According to PET-MAD-S 1.6 (machine-learned potential), half-Heusler YNiSb (at p = 2 GPa) has an average volume per atom of 20.7 Å³/atom. In experiments on YNiSb (F-43m) at ambient pressure, the volume is 20.96 Å³/atom (diffraction).
At the PBE level, GaAs shows an average volume per atom of 23.7 Å³/atom. In experiments on GaAs (F-43m), the volume is 22.59 Å³/atom (diffraction).
According to PET-OMAD-S (machine-learned potential), AlBAs2 (P-4m2, tetragonal) ((001) in-plane biaxial strain of -1%) has an average volume per atom of 17.8 Å³/atom.
At the PBEsol level, beta-cristobalite SiO2 (I-42d, tetragonal) ((001) in-plane biaxial strain of +3%) shows an average volume per atom of 15.9 Å³/atom. When unstrained SiO2 (P3221) is measured, the volume is 12.56 Å³/atom (diffraction).
According to PBEsol, Mg2ZnO3 (I4/mmm, tetragonal) ((001) in-plane biaxial strain of +0.75%) has an average volume per atom of 9.6 Å³/atom.
At the PET-OMAD-S (machine-learned potential) level, InAl3P4 (I-42m) shows an average volume per atom of 21.6 Å³/atom.
According to PBEsol, ZnGeN2 (R-3m, rhombohedral) ((0001) in-plane biaxial strain of -1.2%) has an average volume per atom of 9.3 Å³/atom. When unstrained ZnGeN2 (Pna21) is measured, the volume is 11.40 Å³/atom (diffraction).
At the PBEsol level, NaCuO2 (C2/m, monoclinic) shows an average volume per atom of 11.5 Å³/atom. In the lab, it shows a volume of 11.45 Å³/atom (diffraction).